RbSnBr3 (rubidium tin tribromide) (Pnma, #62) by r2SCAN+rVV10 → average volume per atom 33.4 Å^3/atom
Y5Ge3C (C2/m), no spin by r²SCAN → average volume per atom 23.0 Å^3/atom
PbBi2S4 (Pnma, #62) by r²SCAN → average volume per atom 26.1 Å^3/atom; vs lab value: volume 25.19 Å³/atom (diffraction)
K2SnS2 (P2_1/c, #14) by r2SCAN+rVV10 → average volume per atom 30.6 Å^3/atom
TiTe3 (titanium tritelluride) (P2_1/m, #11) by r2SCAN+rVV10 → average volume per atom 27.4 Å^3/atom
LaZnGa3 (I-4m2) by r²SCAN → average volume per atom 19.8 Å^3/atom
Ca2SnO4 (dicalcium stannate) (Pbam, #55) by r²SCAN → average volume per atom 13.0 Å^3/atom; vs lab value: volume 13.02 Å³/atom (diffraction)
NiZr24W7N48 (Cm, #8) by r²SCAN → average volume per atom 12.4 Å^3/atom
Ag16Hg8CoSi7O32 (P1, #1) by r²SCAN → average volume per atom 14.3 Å^3/atom
ZrTi2O (P1, #1), nonmagnetic calculation by r²SCAN → average volume per atom 15.1 Å^3/atom; vs lab value: ZrTi2O (Cmmm): volume 15.04 Å³/atom (diffraction)
Fe11Ti5O24 (P1, #1) by r²SCAN → average volume per atom 10.2 Å^3/atom
Cu16Hg7RhSi8Te24S8 (Cm, #8) by r2SCAN+rVV10 → average volume per atom 24.9 Å^3/atom
Ho2MgTiO6 (P2_1/c, #14) by HSE06 → average volume per atom 11.1 Å^3/atom
Sc5O2 (R-3m, #166) by r²SCAN → average volume per atom 16.7 Å^3/atom
BaAgIn4 (Cmcm, #63) by r²SCAN → average volume per atom 27.2 Å^3/atom
AgAsO2 (Pbca, #61) by HSE06 → average volume per atom 19.0 Å^3/atom
Ca5(AsO4)3(OH) (P6_3, #173) by r²SCAN → average volume per atom 13.1 Å^3/atom
Zr (zirconium) (Im-3m, #229), nonmagnetic calculation by r²SCAN → average volume per atom 23.1 Å^3/atom; vs lab value: Zr (P63/mmc): volume 23.28 Å³/atom (diffraction)
Ti3Re2Au (P4/mmm, #123) by r²SCAN → average volume per atom 15.6 Å^3/atom
La5RhGa2 (Pbam, #55) by revTPSS → average volume per atom 28.5 Å^3/atom
TiCoSi (Pnma, #62) by r²SCAN → average volume per atom 12.9 Å^3/atom
RbSr3Pt8 (R3m, #160) by r²SCAN → average volume per atom 20.1 Å^3/atom
ScTaC (Pmmn, #59) by r²SCAN → average volume per atom 15.4 Å^3/atom
LiIn7Nb8F48 (R-3, #148) by r²SCAN → average volume per atom 18.8 Å^3/atom